DFT results

Boltzmann equation in the hybrid HSE06 predicts that NaCa4B3N6 (Im-3m) has a share of the lattice thermal conductivity that is tunnelling between modes at 300 K by the Boltzmann equation in HSE06 of 23.35 %, a ratio of the best direction's lattice thermal conductivity to the worst's at 300 K by the Boltzmann equation in HSE06 of 1.00, a lattice thermal conductivity in its worst direction at 300 K by the Boltzmann equation in HSE06 of 2.53 W/(m K), a mean width of the phonons, as a share of their frequency, at 300 K by the Boltzmann equation in HSE06 of 7.89 % and a mean lattice thermal conductivity in HSE06 at 300 K of 2.53 W/(m K).

Boltzmann equation in the hybrid HSE06 gives La3AuO (Pnma) a share of the lattice thermal conductivity that is tunnelling between modes at 300 K by the Boltzmann equation in HSE06 of 11.54 % and a mean width of the phonons, as a share of their frequency, in HSE06 at 300 K of 3.0 %.

Boltzmann equation in the hybrid HSE06 gives baddeleyite-type NbON (P21/c) a share of the lattice thermal conductivity that is tunnelling between modes at 300 K by the Boltzmann equation in HSE06 of 1.85 %, a ratio of the best direction's lattice thermal conductivity to the worst's at 300 K by the Boltzmann equation in HSE06 of 1.07, a lattice thermal conductivity in its worst direction at 300 K by the Boltzmann equation in HSE06 of 19.75 W/(m K), a mean width of the phonons, as a share of their frequency, at 300 K by the Boltzmann equation in HSE06 of 0.99 % and a mean lattice thermal conductivity in HSE06 at 300 K of 20.57 W/(m K).

Boltzmann equation in the hybrid HSE06 predicts that ordered Mg0.8Zn0.2S (R3m) has a share of the lattice thermal conductivity that is tunnelling between modes at 300 K by the Boltzmann equation in HSE06 of 1.27 %, a ratio of the best direction's lattice thermal conductivity to the worst's at 300 K by the Boltzmann equation in HSE06 of 2.02, a lattice thermal conductivity in its worst direction at 300 K by the Boltzmann equation in HSE06 of 9.97 W/(m K), a mean width of the phonons, as a share of their frequency, at 300 K by the Boltzmann equation in HSE06 of 0.90 %, a mean lattice thermal conductivity at 300 K by the Boltzmann equation in HSE06 of 16.73 W/(m K) and a mean lattice thermal conductivity in HSE06 at 300 K in grains of 20 nm of 5.17 W/(m K).

Boltzmann equation in the hybrid HSE06 gives La4AuTe3 (Cmmm) a share of the lattice thermal conductivity that is tunnelling between modes at 300 K by the Boltzmann equation in HSE06 of 3.23 % and a mean width of the phonons, as a share of their frequency, at 300 K by the Boltzmann equation in HSE06 of 0.79 %.

Boltzmann equation in the hybrid HSE06 predicts that rock-salt magnesium oxide has a share of the lattice thermal conductivity that is tunnelling between modes at 300 K by the Boltzmann equation in HSE06 of 0.44 %, a ratio of the best direction's lattice thermal conductivity to the worst's at 300 K by the Boltzmann equation in HSE06 of 1.00, a lattice thermal conductivity in its worst direction at 300 K by the Boltzmann equation in HSE06 of 54.28 W/(m K), a mean width of the phonons, as a share of their frequency, at 300 K by the Boltzmann equation in HSE06 of 0.80 %, a mean lattice thermal conductivity at 300 K by the Boltzmann equation in HSE06 of 54.28 W/(m K) and a mean lattice thermal conductivity in HSE06 at 300 K in grains of 20 nm of 19.16 W/(m K). Experimentally, MgO (Fm-3m) has a thermal conductivity of 60 W/(m K) (295 K).

Boltzmann equation in the hybrid HSE06 predicts that AgNi2TeO6 (P1) has a share of the lattice thermal conductivity that is tunnelling between modes at 300 K by the Boltzmann equation in HSE06 of 4.09 % and a mean width of the phonons, as a share of their frequency, at 300 K by the Boltzmann equation in HSE06 of 2.20 %.

Boltzmann equation in the hybrid HSE06 gives Mg2B2O5 (P-1) a share of the lattice thermal conductivity that is tunnelling between modes at 300 K by the Boltzmann equation in HSE06 of 6.04 %, a ratio of the best direction's lattice thermal conductivity to the worst's at 300 K by the Boltzmann equation in HSE06 of 1.49, a lattice thermal conductivity in HSE06 at 300 K in the worst direction of 7.45 W/(m K), a mean width of the phonons, as a share of their frequency, at 300 K by the Boltzmann equation in HSE06 of 1.49 % and a mean lattice thermal conductivity at 300 K by the Boltzmann equation in HSE06 of 9.47 W/(m K).

Boltzmann equation in the hybrid HSE06 predicts that AlZnON (Pmc21) has a share of the lattice thermal conductivity that is tunnelling between modes at 300 K by the Boltzmann equation in HSE06 of 0.62 %, a ratio of the best direction's lattice thermal conductivity to the worst's at 300 K by the Boltzmann equation in HSE06 of 1.30, a lattice thermal conductivity in its worst direction at 300 K by the Boltzmann equation in HSE06 of 23.12 W/(m K), a mean width of the phonons, as a share of their frequency, at 300 K by the Boltzmann equation in HSE06 of 1.04 % and a mean lattice thermal conductivity in HSE06 at 300 K of 26.63 W/(m K).

Boltzmann equation in the hybrid HSE06 gives GaAl2N3 (Cm) a share of the lattice thermal conductivity that is tunnelling between modes at 300 K by the Boltzmann equation in HSE06 of 0.10 %, a ratio of the best direction's lattice thermal conductivity to the worst's at 300 K by the Boltzmann equation in HSE06 of 1.48, a lattice thermal conductivity in its worst direction at 300 K by the Boltzmann equation in HSE06 of 104.59 W/(m K), a mean width of the phonons, as a share of their frequency, at 300 K by the Boltzmann equation in HSE06 of 0.27 % and a mean lattice thermal conductivity in HSE06 at 300 K of 129.16 W/(m K).

Boltzmann equation in the hybrid HSE06 gives ordered ZnSe0.75S0.25 (P-43m) a share of the lattice thermal conductivity that is tunnelling between modes at 300 K by the Boltzmann equation in HSE06 of 1.88 %, a ratio of the best direction's lattice thermal conductivity to the worst's at 300 K by the Boltzmann equation in HSE06 of 1.00, a lattice thermal conductivity in its worst direction at 300 K by the Boltzmann equation in HSE06 of 16.06 W/(m K), a mean width of the phonons, as a share of their frequency, at 300 K by the Boltzmann equation in HSE06 of 1.25 %, a mean lattice thermal conductivity at 300 K by the Boltzmann equation in HSE06 of 16.06 W/(m K) and a mean lattice thermal conductivity in HSE06 at 300 K in grains of 20 nm of 3.31 W/(m K).

Boltzmann equation in the hybrid HSE06 predicts that Au2CaO4 (I41/amd) has a share of the lattice thermal conductivity that is tunnelling between modes at 300 K by the Boltzmann equation in HSE06 of 4.47 %, a ratio of the best direction's lattice thermal conductivity to the worst's at 300 K by the Boltzmann equation in HSE06 of 13.15, a lattice thermal conductivity in its worst direction at 300 K by the Boltzmann equation in HSE06 of 1.11 W/(m K), a mean width of the phonons, as a share of their frequency, in HSE06 at 300 K of 1.6 % and a mean lattice thermal conductivity in HSE06 at 300 K of 10.07 W/(m K).

Boltzmann equation in the hybrid HSE06 predicts that RuSi2 (Cmce) has a share of the lattice thermal conductivity that is tunnelling between modes at 300 K by the Boltzmann equation in HSE06 of 2.26 %, a ratio of the best direction's lattice thermal conductivity to the worst's at 300 K by the Boltzmann equation in HSE06 of 1.13, a lattice thermal conductivity in its worst direction at 300 K by the Boltzmann equation in HSE06 of 20.95 W/(m K), a mean width of the phonons, as a share of their frequency, at 300 K by the Boltzmann equation in HSE06 of 0.37 %, a mean lattice thermal conductivity at 300 K by the Boltzmann equation in HSE06 of 22.26 W/(m K) and a mean lattice thermal conductivity in HSE06 at 300 K in grains of 20 nm of 6.6 W/(m K).

Boltzmann equation in the hybrid HSE06 predicts that Fe2GeO4 (Fd-3m) has a share of the lattice thermal conductivity that is tunnelling between modes at 300 K by the Boltzmann equation in HSE06 of 5.29 % and a mean width of the phonons, as a share of their frequency, at 300 K by the Boltzmann equation in HSE06 of 1.87 %.

Boltzmann equation in the hybrid HSE06 gives ordered Mg0.25Zn0.75O (Cm) a share of the lattice thermal conductivity that is tunnelling between modes at 300 K by the Boltzmann equation in HSE06 of 0.55 %, a ratio of the lattice thermal conductivity in HSE06 at 300 K in the best direction to that in the worst of 1.19, a lattice thermal conductivity in HSE06 at 300 K in the worst direction of 30.67 W/(m K), a mean width of the phonons, as a share of their frequency, in HSE06 at 300 K of 0.9 % and a mean lattice thermal conductivity at 300 K by the Boltzmann equation in HSE06 of 32.64 W/(m K).

Boltzmann equation in the hybrid HSE06 predicts that lithiowodginite (Ta3LiO8) has a share of the lattice thermal conductivity that is tunnelling between modes at 300 K by the Boltzmann equation in HSE06 of 19.56 %, a ratio of the lattice thermal conductivity in HSE06 at 300 K in the best direction to that in the worst of 1.36, a lattice thermal conductivity in HSE06 at 300 K in the worst direction of 2.52 W/(m K), a mean width of the phonons, as a share of their frequency, in HSE06 at 300 K of 4.1 % and a mean lattice thermal conductivity at 300 K by the Boltzmann equation in HSE06 of 2.82 W/(m K).